[PW91] WP (P6̄m2, #187): lowest ω_opt(Γ) (< 0 if imaginary) = 384.1 1/cm
[PBE] Ti₂NbTa₂C₅ (R3m, #160), under biaxial strain of -0.5% in the (0001) plane: ε_⊥ (normal to the (0001) plane) = 0.318 %
[PBE] Li₂PbMgP₂O₈ (P3̄, #147), uniaxially strained by +1.6% along [112̄0]: lattice constant a = 5.061 Å, unit cell dimension c = 7.035 Å, density ρ = 4.587 g/cc, ⟨d_NN⟩ = 1.743 Å, distance from magnesium to the closest atom in its first coordination shell = 2.107 Å, longest Mg bond length in the first coordination shell = 2.145 Å
[rSCAN] SnZnSi2O6 (C2/c), +0.75% biaxial strain in the (100) plane: hole eff. mass (directional harmonic avg.) = 3.604 m_0
[MACE-MPA-0 (machine-learned potential)] Mn₂Rh₂SbAs₃ (Pm, #6): G_VRH = 47.74 GPa, Young's modulus (Voigt–Reuss–Hill average) = 115.4 GPa, highest Γ-point phonon frequency of the simulation cell = 243.1 1/cm
[r2SCAN] Mo₂Pt₄NiSi₅ (Pm, #6), uniaxially strained by +1% along [001]: cell volume per atom = 14.7 Å³ per atom
[rev-vdW-DF2] Bi₂OS₂ (P4/nmm, #129): cell volume per atom = 22.0 Å³ per atom
[PBEsol] Nb3TaO8 (Cmmm): E_form = -2.62 eV per atom
[PBEsol] high quartz (SiO₂), under biaxial strain of -0.75% in the (101̄0) plane: cell volume per atom = 13.7 Å³ per atom [measured: unstrained SiO2 (P6222): volume = 13.23 Å³/atom (diffraction)]
[PBE] Ga₅AlN₆ (P3m1, #156), under biaxial strain of +2.4% in the (0001) plane: E_strain = 15.99 meV/atom, average in-plane stress (σ_xx + σ_yy)/2 (tensile > 0) = 8.770 GPa
[MACE-MPA-0 (machine-learned potential)] LiBe2SiGe (P4/nmm), -1.5% biaxial strain in the (001) plane: cell volume per atom = 14.0 Å³ per atom
[PBEsol] antifluorite K₂ReCl₆ (Fm3̄m, #225): density ρ = 3.421 g/cc, ⟨d_NN⟩ = 2.591 Å, lattice constant a = 9.748 Å, average Re-site bond length (6 nearest neighbors) = 2.346 Å [measured: density = 3.34 g/cm³ (298 K), a = 9.88 Å (K2PtCl6 type (J1_1))]